{"formula": "Li2PtGa", "sg": "No. 216", "xc": "HSE", "theoretical E_gap [eV]": 0.0}
{"formula": "InAl2PBi2", "sg": "No. 156", "xc": "WC", "theoretical E_gap [eV]": 0.0}
{"formula": "RuRhPtAl3", "sg": "No. 38", "case": "+3% (001) biaxial strain, out-of-plane dimension fixed", "xc": "HSE12", "theoretical E_gap [eV]": 0.0}
{"formula": "HgO", "sg": "P3221", "case": "+2.4% uniaxial strain along [0001]", "xc": "B3PW91", "theoretical E_gap [eV]": 3.0, "measured": "unstrained HgO (Pnma): band gap 2.19 eV (powder, photoconductivity)"}
{"formula": "In4GaSb5", "sg": "No. 44", "case": "-1.2% equibiaxial strain in (001)", "xc": "TPSSh", "theoretical E_gap [eV]": 0.2, "measured": "unstrained Ga0.2In0.8Sb (alloy, F-43m): band gap 0.23 eV (polycrystal, 300 K, electrical and optical)"}
{"formula": "Ge4SSeTe2", "sg": "No. 160", "case": "under an applied pressure of 3 GPa", "xc": "sX-LDA", "theoretical E_gap [eV]": 0.5}
{"formula": "Zn2SSe", "sg": "P-4m2", "xc": "evGW@r2SCAN", "theoretical E_gap [eV]": 3.3}
{"formula": "Ag3Sn", "sg": "No. 139", "xc": "LDA", "theoretical E_gap [eV]": 0.0, "measured": "Ag3Sn (Pmmn): band gap 0 eV (a metal, no gap)"}
{"formula": "HfCdGa2", "sg": "No. 12", "xc": "HSE", "theoretical E_gap [eV]": 0.0}
{"formula": "WPtNi", "sg": "P4/nmm", "xc": "GAM", "theoretical E_gap [eV]": 0.0}
{"formula": "HfMoS3Te", "sg": "No. 156", "case": "under an applied pressure of 2 GPa", "xc": "rVV10", "theoretical E_gap [eV]": 0.0}
{"formula": "AgAuZnCl4", "sg": "No. 82", "xc": "HSE", "theoretical E_gap [eV]": 2.8}
{"formula": "RhBiSe", "sg": "No. 198", "case": "under an applied pressure of 10 GPa", "xc": "HSE", "theoretical E_gap [eV]": 0.8}
{"formula": "spinel cadmium gallium oxide", "sg": "No. 227", "xc": "r2SCAN+rVV10", "theoretical E_gap [eV]": 2.4, "measured": "band gap 3.5 eV (powder, diffuse reflectance)"}
{"formula": "CdHgS2", "sg": "No. 122", "case": "+0.5% equibiaxial strain in (100)", "xc": "GGA-PBEsol", "theoretical E_gap [eV]": 0.2}
{"formula": "In6ZnGeN8", "sg": "No. 111", "xc": "vdW-DF-C09", "theoretical E_gap [eV]": 0.0}
{"formula": "AlPS3Se", "sg": "No. 1", "case": "-0.8% equibiaxial strain in (001)", "xc": "HSE", "theoretical E_gap [eV]": 3.0}
{"formula": "CsK2Na2H5", "sg": "No. 12", "xc": "HSE12s+SOC", "theoretical E_gap [eV]": 3.5}
{"formula": "Zn3SSe2", "sg": "P31m", "xc": "r2SCAN0", "theoretical E_gap [eV]": 3.7}
{"formula": "HgSc2Se2Te2", "sg": "C2", "case": "+3% biaxial strain in the (001) plane, other dimensions held", "xc": "r2SCAN0", "theoretical E_gap [eV]": 2.6}
{"formula": "La3Te2S", "sg": "P-3m1", "xc": "HSE", "theoretical E_gap [eV]": 0.0}
{"formula": "Cd3Hg5S6Se2", "sg": "P3m1", "xc": "GGA-PBEsol", "theoretical E_gap [eV]": 0.0}
{"formula": "HfMoSn2S8", "sg": "No. 12", "case": "under an applied pressure of 0.5 GPa", "xc": "HSE03", "theoretical E_gap [eV]": 0.0}
{"formula": "Ga3B2P5", "sg": "No. 44", "case": "constrained to the Ga3B2As5 lattice", "xc": "HSE", "theoretical E_gap [eV]": 1.7}
{"formula": "anti-CdI2-type dititanium monoxide", "sg": "No. 164", "case": "+1.5% shear deformation between [11-20] and [1-100]", "xc": "GFN1-xTB (tight binding)", "theoretical E_gap [eV]": 0.0}
{"formula": "SrCd3S4", "sg": "P4/mmm", "xc": "HSE", "theoretical E_gap [eV]": 1.1}
{"formula": "CaGeTe2", "sg": "No. 166", "xc": "WC", "theoretical E_gap [eV]": 1.5}
{"formula": "IrGaO4", "sg": "No. 65", "xc": "PBEsol+SOC", "theoretical E_gap [eV]": 0.0}
{"formula": "SrPd3Au2", "sg": "No. 191", "xc": "HISS", "theoretical E_gap [eV]": 0.0}
{"formula": "MnFeB2", "sg": "No. 38", "case": "+1.5% equibiaxial strain in (001)", "xc": "HISS", "theoretical E_gap [eV]": 0.0}
{"formula": "HfZr3Ag8", "sg": "No. 71", "xc": "r²SCAN", "theoretical E_gap [eV]": 0.0}
{"formula": "AuBiOTe", "sg": "P4/nmm", "xc": "optB88-vdW", "theoretical E_gap [eV]": 0.0}